Calculated properties

When a (10-10)-oriented film of Sr (≈11 Å thick, Sr → Mg substitution at the outermost Sr sites) is calculated with r2SCAN meta-GGA, the near-Fermi-level density of states (DOS, window half-width ≈ 0.2 eV) is 1.116 states/eV per atom.
We ran WC on the (010) facet of Ta3N5 (tantalum nitride) (space group Cmcm) (thickness t = 10.2 Å) and found that its ionization energy is 6.02 eV. Experimentally, Ta3N5 (orthorhombic, Cmcm) has an ionisation energy of 6.2 eV (nanostructure, UPS).
When the (101) facet of stishovite (SiO2) (space group P4_2/mnm) (thickness t = 11.3 Å) is calculated with GGA-PBEsol, the surface energy σ is 2.19 J m-2. In the lab, SiO2 (phase not stated) shows a mean surface energy of 0.287 J/m².
When a sheet of CdI2-type MgI2 (space group P-3m1) (2 layers) is calculated with r2SCAN+D3(BJ), the CBM depth below vacuum is 2.48 eV.